Computed values

DFT-r2SCAN predicts that tetragonal Zn$_{3}$RuFe$_{2}$ (P4/mmm) has a net magnetic moment μ of 1.0 Bohr magnetons per atom. HISS predicts that tetragonal Mn$_{2}$ScSi$_{2}$ (I4/mmm) has a net magnetic moment μ of 1.6 Bohr magnetons per atom. LDA+SOC predicts that BaMnGe (P4/nmm) (at 2 GPa) has a net magnetic moment μ of 0.7 Bohr magnetons per atom. DFT (LDA) gives tetragonal CoAgP (P4/nmm) a net magnetic moment μ of 0.0 Bohr magnetons per atom. OFR2 gives cubic Cu$_{3}$V (Pm$\bar{3}$m) (with the lattice vectors of VIr$_{3}$) a net magnetic moment μ of 0.8 Bohr magnetons per atom. MS0 predicts that 2H-vanadium(IV) selenide has a net magnetic moment μ of 0.3 Bohr magnetons per atom. In experiments on unstrained Fe3Ge (Fm-3m), the saturation moment per atom is 1.323 μB (saturation magnetisation). r2SCAN+rVV10 predicts that Fe3Ge (Fm-3m) (+1% biaxial strain in the (110) plane) has a net magnetic moment μ of 1.8 Bohr magnetons per atom. RS-DDH gives GdGa3O6 (R3) (-2.4% uniaxial strain along [0001]) a net magnetic moment μ of 0.7 Bohr magnetons per atom. DFT-PBEsol gives orthorhombic Pt$_{5}$V (Cmmm) (with the lattice vectors of TiPt$_{5}$) a net magnetic moment μ of 0.1 Bohr magnetons per atom. rVV10 predicts that Cd2MnI6 (P-31m) has a net magnetic moment μ of 0.6 Bohr magnetons per atom. DFT-HSE06 predicts that trigonal In$_{3}$Fe$_{2}$ (P$\bar{3}$m1) has a net magnetic moment μ of 1.0 Bohr magnetons per atom. DFT-r2SCAN gives tetragonal Ni$_{4}$Ir (I4/m) a net magnetic moment μ of 0.8 Bohr magnetons per atom.